DFT results

When SrSe (Fm-3m) at ambient pressure is measured, the smallest direct gap is 4.47 eV (single crystal, optical spectra).
Task: estimate the PBE0 result for rock-salt SrSe [#225] (under 2 GPa pressure).
Answer: computed smallest direct gap 4.721 eV

Experiment gives CdTe (F-43m) at ambient pressure a band gap of 1.5 eV (bulk).
Task: estimate the r2SCAN+D4 result for CdTe (under 8 GPa pressure).
Answer: computed smallest direct gap 1.657 eV

Q: What does SCAN give for ordered Sc0.5Al0.5N [#115]?
A: The computed smallest direct gap is 3.315 eV.

Q: What does hybrid DFT (HSE06) give for GeSi3 [P-4m2]?
A: The computed smallest direct gap is 1.270 eV.